DFT results

According to r2SCAN+D3(BJ), Br6Ga2Pb (space group R3, No. 146) (remark: without LO-TO splitting) has a highest zone-center phonon frequency of 315 cm⁻¹. At the vdW-DF2 level, As4MgPb2Zn (space group I-4, No. 82) (remark: without LO-TO splitting) shows a highest zone-center phonon frequency of 266 cm⁻¹. According to DFT-PBEsol, germanium diphosphide (space group Pa-3, No. 205) (16 GPa) has a volume of 15.2 Å³ per atom. According to r2SCAN+D3(BJ), Ga2O6SnZn (space group P-3m1, No. 164) (remark: without LO-TO splitting) has a highest zone-center phonon frequency of 814 cm⁻¹. At the MS2 level, cobalt sulfoantimonide (space group Pmn21, No. 31) (lattice fixed to that of CoAsS) (remark: doubtful: the gap is so narrow that the bands may be crossed or inverted) shows a theoretical band gap of 0.13 eV. Experiment gives CoSbS (Pbca) a band gap of 0.69 eV (undoped, from high-temperature resistivity, Arrhenius fit of resistivity). According to mBEEF, CaS5Sr4 (space group I4/mmm, No. 139) has a formation energy of -2.41 eV per atom. At the DFT-PBEsol level, BaSr3S4 (space group P4/mmm) shows a volume of 28.2 Å³ per atom. At the DFT-r2SCAN level, CdHf5 (space group P4/mmm, No. 123) ([100] axis strained uniaxially by -1%) shows a lattice constant c of 13.32 Å, a density of 12.68 g/cm³, a mean distance to the nearest neighbour of 3.116 Å, a shortest distance from Hf to its first shell of neighbours of 3.110 Å, a longest distance from Hf to its first shell of neighbours of 3.185 Å and a mean transverse strain of 0.320 %. According to DFT-PBEsol, Cr2FeMo (space group Fm-3m, No. 225) (remark: not the ground state; without LO-TO splitting) has a highest zone-center phonon frequency of 247 cm⁻¹. At the DFT-HSE06 level, L21 Co2GeMn ([111] axis strained uniaxially by -0.8%) shows a lowest optical phonon at the zone centre (negative if imaginary) of 212.5 cm⁻¹. According to DFT-PBEsol, As2O5Si (space group Cmc21, No. 36) has a static dielectric constant of 9.4. According to DFT-r2SCAN, LaCuO3 (space group R-3c) (+2.4% uniaxial strain along [11-20]) has a volume of 11.5 Å³ per atom. As measured, unstrained LaCuO3 (R-3c) has a volume of 11.54 Å³/atom (diffraction). According to DFT-PBEsol, Al2GaN4Y (space group Pmm2, No. 25) has a mean electron effective mass of 0.53 electron masses. According to DFT-PBEsol, Cd3Se2Te (space group Imm2) has a formation energy of -0.49 eV per atom. According to WC, Zr3FeRh2 (space group P4/mmm) has a density of states within about 0.2 eV of the Fermi level of 0.882 states/eV per atom, a spin polarisation near the Fermi level of 10.55 % and a largest spin moment on one atom of 1.029 μB. According to SCAN, RaCd2Sb2 (space group P-3m1) has a theoretical band gap of 0.00 eV.